Calculated properties

We ran r²SCAN on BiCu3Mn4O12 (space group Im-3, #204) and found that its largest atom-resolved magnetic moment is 2.73 Bohr magnetons, its saturation magnetisation μ_0M_s is 0.60 T and its magnitude of the spin polarisation of the Fermi-level density of states is 100 %.
When CsCoTe2 (space group P-1) is calculated with r²SCAN+rVV10, the largest atom-resolved magnetic moment is 2.03 Bohr magnetons, the saturation magnetisation μ_0M_s is 0.00 T and the magnetic energy difference ΔE = E_other − EFM (lowest-energy other order) is -136 meV per magnetic atom.
We ran r²SCAN on Fe4Pt9Au3 (space group P4/mmm, #123) (remark: the magnetic order is undecided) and found that its largest atom-resolved magnetic moment is 3.56 Bohr magnetons, its saturation magnetisation μ_0M_s is 0.81 T, its magnitude of the spin polarisation of the Fermi-level density of states is 12 % and its magnetic energy difference ΔE = E_other − EFM (lowest-energy other order) is 0.0 meV per magnetic atom.
Experimentally, CsMnSb (P4/nmm) has an ordered moment of 4.31 μB (powder, for Mn, 10 K, neutron diffraction). When CsMnSb (space group P4/nmm, #129) is calculated with PBE, the largest atom-resolved magnetic moment is 3.94 Bohr magnetons, the saturation magnetisation μ_0M_s is 0.00 T and the magnetic energy difference ΔE = E_other − EFM (lowest-energy other order) is -318.7 meV per magnetic atom.
As measured, YMnO3 (hexagonal, P63cm) has an ordered moment of 2.9 μB (for Mn, 30 K, neutron powder diffraction) and a saturation moment per atom of 0.04 μB (in a saturating field, average per Mn over oxygen-deficient strained film on Al2O3 with coexisting ferromagnetic and antiferromagnetic regions, SQUID magnetometry). We ran r²SCAN on paraelectric hexagonal YMO and found that its largest atom-resolved magnetic moment is 3.14 Bohr magnetons, its saturation magnetisation μ_0M_s is 0.00 T and its magnetic energy difference ΔE = E_other − EFM (lowest-energy other order) is -25 meV per magnetic atom.
We ran r²SCAN+U+rVV10 on Rb2Mn2HCl5 (space group P4/mmm, #123) and found that its largest atom-resolved magnetic moment is 3.85 Bohr magnetons, its saturation magnetisation μ_0M_s is 0.00 T and its magnetic energy difference ΔE = E_other − EFM (lowest-energy other order) is -37 meV per magnetic atom.
When CsCl-type GdCd is calculated with r²SCAN, the largest atom-resolved magnetic moment is 7.39 Bohr magnetons, the saturation magnetisation μ_0M_s is 1.73 T, the magnitude of the spin polarisation of the Fermi-level density of states is 1 % and the magnetic energy difference ΔE = E_other − EFM (lowest-energy other order) is 34 meV per magnetic atom.
When MnTcO3 (space group R-3, #148) is calculated with HSE06, the largest atom-resolved magnetic moment is 4.09 Bohr magnetons and the saturation magnetisation μ_0M_s is 0.41 T.
When BaCo5Sb3 (space group Cmcm, #63) is calculated with r²SCAN, the largest atom-resolved magnetic moment is 2.00 Bohr magnetons, the saturation magnetisation μ_0M_s is 0.47 T, the magnitude of the spin polarisation of the Fermi-level density of states is 12 % and the magnetic energy difference ΔE = E_other − EFM (lowest-energy other order) is 29 meV per magnetic atom.
When YMnCo (space group I4_1md, #109) is calculated with r²SCAN, the largest atom-resolved magnetic moment is 3.11 Bohr magnetons, the saturation magnetisation μ_0M_s is 0.00 T, the magnitude of the spin polarisation of the Fermi-level density of states is 0.0 % and the magnetic energy difference ΔE = E_other − EFM (lowest-energy other order) is -76 meV per magnetic atom.
We ran r²SCAN on Ba2Gd5H12 (space group I4/mmm, #139) and found that its largest atom-resolved magnetic moment is 6.94 Bohr magnetons, its saturation magnetisation μ_0M_s is 0.86 T, its magnitude of the spin polarisation of the Fermi-level density of states is 3 % and its magnetic energy difference ΔE = E_other − EFM (lowest-energy other order) is -10 meV per magnetic atom.
Experiment gives Cr2F5 (C2/c) an ordered moment of 2.66 μB (for Cr, 2 K, neutron powder diffraction). We ran r²SCAN on Cr2F5 (space group C2/c) and found that its largest atom-resolved magnetic moment is 3.03 Bohr magnetons, its saturation magnetisation μ_0M_s is 0.00 T and its magnetic energy difference ΔE = E_other − EFM (lowest-energy other order) is -12 meV per magnetic atom.
We ran r²SCAN+U on K2CoCl4 (space group P21/m) (remark: the magnetic order is undecided) and found that its largest atom-resolved magnetic moment is 2.58 Bohr magnetons, its saturation magnetisation μ_0M_s is 0.00 T and its magnetic energy difference ΔE = E_other − EFM (lowest-energy other order) is 0.0 meV per magnetic atom.
When BaV2F7 (space group C2/c) is calculated with r²SCAN, the largest atom-resolved magnetic moment is 1.86 Bohr magnetons, the saturation magnetisation μ_0M_s is 0.43 T, the magnitude of the spin polarisation of the Fermi-level density of states is 100 % and the magnetic energy difference ΔE = E_other − EFM (lowest-energy other order) is 3 meV per magnetic atom.
When Eu3PbO (space group Pm-3m, #221) is calculated with r²SCAN, the largest atom-resolved magnetic moment is 6.70 Bohr magnetons, the saturation magnetisation μ_0M_s is 1.92 T, the magnitude of the spin polarisation of the Fermi-level density of states is 96 % and the magnetic energy difference ΔE = E_other − EFM (lowest-energy other order) is 22 meV per magnetic atom.
We ran r²SCAN+rVV10 on CsNbI3 (space group P6_3/mmc, #194) and found that its largest atom-resolved magnetic moment is 1.85 Bohr magnetons, its saturation magnetisation μ_0M_s is 0.00 T and its magnetic energy difference ΔE = E_other − EFM (lowest-energy other order) is -177 meV per magnetic atom.